First-principles data

In the lab, Li2Se (Fm-3m) shows a volume of 18.05 Å³/atom (diffraction). We ran PET-MAD-S 1.6 (machine-learned potential) on antifluorite Li2Se (Fm-3m) and found that its V/N is 18 Å^3/atom.
Measurements on unstrained SiC (8-layer polytype, P63mc) find a volume of 10.34 Å³/atom (diffraction). We ran r²SCAN on 8H-SiC (-1.5% [0001] uniaxial strain) and found that its V/N is 10 Å^3/atom.
When MgVPBr (P4/mmm) is calculated with PET-OMat-S (machine-learned potential), the V/N is 19 Å^3/atom.
As measured, unstrained SiO2 (P41212) has a volume of 14.36 Å³/atom (301 K, diffraction). When alpha-cristobalite SiO2 (P41212) (+1.2% biaxial strain in the (001) plane) is calculated with non-SCC DFTB (tight binding), the V/N is 14 Å^3/atom.
We ran PET-MAD-S 1.6+D3(BJ) (machine-learned potential) on Hf2ZrTiO8 (C222) and found that its V/N is 13 Å^3/atom.
We ran GGA-PBE on TmLa6VNi2 (P4/mbm) and found that its V/N is 28 Å^3/atom.
When antiperovskite Ti3AlN (-3% [110] uniaxial strain) is calculated with RPBE, the V/N is 14 Å^3/atom.
We ran vdW-DF-cx on GeSnSSe (R3m) and found that its V/N is 24 Å^3/atom.
Experimentally, LiIn (Fd-3m) has a volume of 19.53 Å³/atom (diffraction). We ran r²SCAN on NaTl-type LiIn and found that its V/N is 20 Å^3/atom.
We ran PBE+U on Gd3Pt7B2 (R-3m) and found that its V/N is 17 Å^3/atom.
We ran PET-OMat-S (machine-learned potential) on ordered CsCl0.5Br0.5 (C2/m) ((001) biaxial strain, ε = +0.8%) and found that its V/N is 48 Å^3/atom.
When K2GeBr6 (P4/mnc) is calculated with PBE+D3(BJ), the V/N is 30 Å^3/atom.
We ran GGA-PBE on RuIr2Co (C2/m) ((001) biaxial strain, ε = -1.6%) and found that its V/N is 13 Å^3/atom.
When Ga5AlN6 (P3m1) (+0.5% uniaxial strain along [11-20]) is calculated with MACE-MPA-0 (machine-learned potential), the V/N is 12 Å^3/atom.
We ran GGA-PBE on YScAlN3 (C2/m) (at 3 GPa) and found that its V/N is 12 Å^3/atom.
We ran PET-OMAD-S+D3(BJ) (machine-learned potential) on InAlAsSb (Pmm2) and found that its V/N is 28 Å^3/atom.
When In3AlP2As2 (R3m) is calculated with PET-MAD-S 1.6 (machine-learned potential), the V/N is 26 Å^3/atom.
We ran DFT-LDA on Ta2Nb2C3Si (R3m) (-1.5% [0001] uniaxial strain) and found that its V/N is 12 Å^3/atom.
When Ni2AlGe (Fm-3m) is calculated with GGA-PBE, the V/N is 12 Å^3/atom.
We ran CHGNet 0.3.0 (machine-learned potential) on Ti2CN (R-3m) and found that its V/N is 10 Å^3/atom.
We ran DFT-LDA on ordered Cd0.8Zn0.2O (R-3m) ((0001) biaxial strain, ε = +1.6%) and found that its V/N is 12 Å^3/atom.
We ran LAK on ScAlN2 (P4/mmm) and found that its V/N is 10 Å^3/atom.
We ran GGA-PBEsol on ZrMoSi4 (P2) ((010) biaxial strain, ε = +1.6%) and found that its V/N is 15 Å^3/atom.
In experiments on Bi2Se3 (R-3m), the volume is 28.38 Å³/atom (diffraction). We ran GFN1-xTB (tight binding) on α-Bi2Se3 and found that its V/N is 26 Å^3/atom.